DFT results

LiBr·H2O (space group Pmma) by hybrid DFT (HSE06) => calculated bandgap 5.79 eV
vanadium(III) oxide (space group P-1) by hybrid DFT (HSE06) => calculated bandgap 2.62 eV; vs measured: V2O3 (phase not stated): band gap = 0.6 eV (approximate, insulating phase below about 150 K)
Zn2Ge2As3P (space group C2) by GW (G₀W₀@r²SCAN) => calculated bandgap 1.37 eV
NaMnBr5 (space group P-1) by r²SCAN+U+rVV10 => calculated bandgap 0.07 eV
C9H9CuNO2S (space group P-1) by hybrid DFT (HSE06) => calculated bandgap 2.64 eV
SrCuP2O7 (space group P21/c) by hybrid DFT (HSE06) => calculated bandgap 4.36 eV
SrAuScS3 (space group Pnma) by hybrid DFT (HSE06) => calculated bandgap 0.83 eV
Rb4InI5 (space group I4) by hybrid DFT (HSE06) => calculated bandgap 3.50 eV
LaY3(BO3)4 (space group R32) by hybrid DFT (HSE06) => calculated bandgap 6.45 eV
Na2CeSb2S6 (space group C2/m) by r²SCAN+rVV10 => calculated bandgap 0.65 eV
LiW6CCl18 (space group P1) by r²SCAN+U => calculated bandgap 1.33 eV
V11FeB8 (space group P2/m) by DFT (r2SCAN) => calculated bandgap 0.00 eV
FrRa2Co2F9 (space group R3m) by hybrid DFT (HSE06) => calculated bandgap 5.15 eV
Rh5AuAl4 (space group P4/mmm) by DFT (r2SCAN) => calculated bandgap 0.00 eV
alpha-cesium tetraiodocadmate by r²SCAN+rVV10 => calculated bandgap 3.24 eV
RaB2C2 (space group I4/mcm) by hybrid DFT (HSE06) => calculated bandgap 0.39 eV
Cs2HgPtCl6 (space group I4/mmm) by hybrid DFT (HSE06) => calculated bandgap 2.40 eV
KAg2PuCl6 (space group R-3) by hybrid DFT (HSE06) => calculated bandgap 3.52 eV
Zn2InGaO5 (space group P63/mmc) by GW (G₀W₀@r²SCAN) => calculated bandgap 3.53 eV; vs measured: band gap = 3.23 eV (powder, optical gap)
C14H14ClNO5 (space group P21) by hybrid DFT (HSE06) => calculated bandgap 3.06 eV
HgBeTe2 (space group P-4m2) by hybrid DFT (HSE06) => calculated bandgap 1.21 eV
Fr2PaCl6 (space group P-3m1) by hybrid DFT (HSE06) => calculated bandgap 3.40 eV
C15H18N2O4 (space group P-1) by r²SCAN+rVV10 => calculated bandgap 1.98 eV
Mg2HgZnS4 (space group I-42m) by hybrid DFT (HSE06) => calculated bandgap 2.79 eV
Tl2SbSe3 (space group C2/m) by r²SCAN+rVV10 => calculated bandgap 0.00 eV
Sr2SeBr2F (space group Ibam) by r²SCAN+rVV10 => calculated bandgap 0.00 eV
Zr2Be2Cd (space group Cmmm) by DFT (r2SCAN) => calculated bandgap 0.00 eV
Na4FeU3N8 (space group C2/m) by hybrid DFT (HSE06) => calculated bandgap 1.77 eV
actinium oxyfluoride (space group R-3m) by hybrid DFT (HSE06) => calculated bandgap 5.35 eV
Sc6AgAl2 (space group P42/mnm) by DFT (r2SCAN) => calculated bandgap 0.00 eV
SrScPuO6 (space group P-31c) by hybrid DFT (HSE06) => calculated bandgap 3.15 eV
Ti2AlSi3 (space group Amm2) by DFT (r2SCAN) => calculated bandgap 0.00 eV